Calculations on Sm4GaSbS9 (Aea2) with MS2 yield a length of lattice vector a of 13.631 Å, a unit cell dimension b of 13.956 Å and a c-axis lattice parameter of 14.275 Å. Measurements on it find a = 13.64, b = 13.983, c = 14.166 Å (293 K, diffraction, on the paper's own axes).
Calculations on spinel CdIn$_{2}$O$_{4}$ with HSE06 yield a length of lattice vector a of 9.189 Å. Experimentally, CdIn2O4 (Fd-3m) has a = 9.167 Å (spinel).
With PBE+D3, we obtain for Bi$_{2}$MoO$_{6}$ (P2$_{1}$/c, monoclinic) (remark: D3 may have made this false) a length of lattice vector a of 17.286 Å, a unit cell dimension b of 22.579 Å, a c-axis lattice parameter of 5.576 Å and a lattice angle β of 90.32 degrees.
With revPBE+D3, we obtain for B1 YS a length of lattice vector a of 5.441 Å. Experimentally, YS (Fm-3m) has a = 5.496 Å (cubic).
With BEEF-vdW, we obtain for B3 BeSe a length of lattice vector a of 5.197 Å. In experiments on it, a = 5.139 Å (sphalerite, 298 K).
With vdW-DF2, we obtain for 2-MnP$_{4}$ a length of lattice vector a of 5.276 Å, a unit cell dimension b of 6.027 Å, a c-axis lattice parameter of 6.046 Å, a unit-cell parameter α of 106.94 degrees, a lattice angle β of 115.91 degrees and an angle between the a and b axes of 93.51 degrees. As measured, it has a = 5.861, b = 5.104, c = 5.836 Å (diffraction, on the paper's own axes).
With optB88-vdW, we obtain for 2H-ZnS a length of lattice vector a of 3.835 Å and a c-axis lattice parameter of 6.300 Å. As measured, it has a = 3.823, c = 6.256 Å (2H wurtzite, pure end member of linear composition fit).
With r2SCAN, we obtain for cristobalite-like BPO$_{4}$ a length of lattice vector a of 4.357 Å and a c-axis lattice parameter of 6.661 Å. Experimentally, BPO4 (I-4) has a = 4.342, c = 6.645 Å (tetragonal).
With revPBE, we obtain for Mn$_{3}$Ta$_{2}$O$_{8}$ (I4$_{1}$/a, tetragonal) a length of lattice vector a of 11.567 Å and a c-axis lattice parameter of 9.886 Å. In the lab, Mn3Ta2O8 (I41/a) shows a = 11.213, c = 9.772 Å (100 K, diffraction).
With PBEsol, we obtain for C15 ZrV$_{2}$ a length of lattice vector a of 7.255 Å. As measured, ZrV2 (Fd-3m) has a = 7.416 Å (MgCu2 type).
With OFR2, we obtain for chiolite Na$_{5}$Al$_{3}$F$_{14}$ a length of lattice vector a of 6.945 Å and a c-axis lattice parameter of 10.358 Å. In the lab, it shows a = 7.014, c = 10.402 Å (diffraction).
Calculations on Tl$_{3}$VS$_{4}$ (I-43m, cubic) with rev-vdW-DF2 yield a length of lattice vector a of 7.545 Å. Measurements on Tl3VS4 (I-43m) find a = 7.51 Å.
With BEEF-vdW, we obtain for GdFeO3-type BaZrS$_{3}$ a length of lattice vector a of 7.162 Å, a unit cell dimension b of 10.068 Å and a c-axis lattice parameter of 7.068 Å. In experiments on BaZrS3 (Pnma), a = 7.056, b = 9.962, c = 6.996 Å (distorted perovskite (GdFeO3 type), single crystal, 100 K, Pnma setting, single-crystal X-ray diffraction, on the paper's own axes).
Calculations on Li$_{2}$In$_{2}$SiSe$_{6}$ (Cc, monoclinic) with BEEF-vdW yield a length of lattice vector a of 12.936 Å, a unit cell dimension b of 7.514 Å, a c-axis lattice parameter of 12.888 Å and a lattice angle β of 109.87 degrees. In experiments on it, a = 12.621, b = 7.379, c = 12.58 Å (single crystal, 296 K, single-crystal diffraction, on the paper's own axes).
With PBE+D3, we obtain for BaY$_{2}$CuO$_{5}$ (Pnma, orthorhombic) a length of lattice vector a of 12.149 Å, a unit cell dimension b of 5.657 Å and a c-axis lattice parameter of 7.152 Å. Measurements on it find a = 12.175, b = 5.659, c = 7.129 Å (293 K, diffraction, on the paper's own axes).
With HSE06, we obtain for orthorhombic Mo$_{2}$C a length of lattice vector a of 4.691 Å, a unit cell dimension b of 6.000 Å and a c-axis lattice parameter of 5.183 Å. As measured, it has a = 4.737, b = 6.032, c = 5.202 Å (powder XRD, on the paper's own axes).
Calculations on Rb2Cu2TiS4 (P42/mcm) with LDA yield a length of lattice vector a of 5.438 Å and a c-axis lattice parameter of 12.864 Å. Measurements on it find a = 5.605, c = 13.154 Å (153 K, X-ray diffraction).
Calculations on 1T-CrTe2 (P-3m1) with r2SCAN yield a length of lattice vector a of 3.862 Å and a c-axis lattice parameter of 6.237 Å. When it is measured, a = 3.782, c = 6.02 Å (single crystal, 120 K, single-crystal X-ray diffraction).
With LAK, we obtain for KEuGeS$_{4}$ (P2$_{1}$, monoclinic) a length of lattice vector a of 6.756 Å, a unit cell dimension b of 6.840 Å, a c-axis lattice parameter of 8.523 Å and a lattice angle β of 107.06 degrees.
With LAK, we obtain for omeiite (OsAs$_{2}$) (Pnnm, orthorhombic) a length of lattice vector a of 5.459 Å, a unit cell dimension b of 6.270 Å and a c-axis lattice parameter of 3.082 Å. Experiment gives it a = 5.406, b = 6.175, c = 2.994 Å (298 K, diffraction, on the paper's own axes).
Calculations on diamond cubic Sn with r2SCAN yield a length of lattice vector a of 6.566 Å. Experimentally, it has a = 6.47 Å (α).
With r2SCANh, we obtain for OsSb2 (Pnnm) a length of lattice vector a of 5.947 Å, a unit cell dimension b of 6.701 Å and a c-axis lattice parameter of 3.227 Å. Measurements on OsSb2 (Pnnm) find a = 5.941, b = 6.687, c = 3.211 Å (diffraction, on the paper's own axes).
Calculations on vysotskite (PdS) with rev-vdW-DF2 yield a length of lattice vector a of 6.473 Å and a c-axis lattice parameter of 6.644 Å. In the lab, PdS (P42/m) shows a = 6.429, c = 6.608 Å (PdS type, tP16).
With PBE, we obtain for half-Heusler HfNiSn (F-43m, cubic) a length of lattice vector a of 6.117 Å. Experimentally, HfNiSn (F-43m) has a = 6.083 Å (quoted from Jeitschko).
Calculations on Zr$_{2}$Ga (I4/mcm, tetragonal) with LDA yield a length of lattice vector a of 6.545 Å and a c-axis lattice parameter of 5.367 Å. When Zr2Ga (I4/mcm) is measured, a = 6.712, c = 5.443 Å (CuAl2 type).
With OFR2, we obtain for Cu3SbSe3 (Pnma) a length of lattice vector a of 7.956 Å, a unit cell dimension b of 10.527 Å and a c-axis lattice parameter of 6.726 Å. Experiment gives Cu3SbSe3 (Pnma) a = 7.981, b = 10.604, c = 6.834 Å (powder, X-ray diffraction, on the paper's own axes).
With rVV10, we obtain for inverse spinel MgFe$_{2}$O$_{4}$ (Imma, orthorhombic) a length of lattice vector a of 5.927 Å, a unit cell dimension b of 6.017 Å and a c-axis lattice parameter of 8.340 Å.
With RPBE, we obtain for PrH$_{2}$ (Fm-3m, cubic) a length of lattice vector a of 5.605 Å. As measured, it has a = 5.517 Å (fcc).
With RPBE, we obtain for Be4B (P4/nmm) a length of lattice vector a of 3.374 Å and a c-axis lattice parameter of 7.059 Å. When it is measured, a = 3.365, c = 7.05 Å (tetragonal).
With vdW-DF2, we obtain for spinel HgCr$_{2}$S$_{4}$ a length of lattice vector a of 10.621 Å. Measurements on it find a = 10.237 Å (spinel).
Calculations on GdPt2 (Fd-3m) with revPBE yield a length of lattice vector a of 7.766 Å. When it is measured, a = 7.577 Å (C15 Cu2Mg type).
With PBEsol, we obtain for olivine-type LiNiPO$_{4}$ a length of lattice vector a of 9.946 Å, a unit cell dimension b of 5.821 Å and a c-axis lattice parameter of 4.666 Å. Measurements on LiNiPO4 (Pnma) find a = 10.032, b = 5.852, c = 4.678 Å (olivine, powder XRD, on the paper's own axes).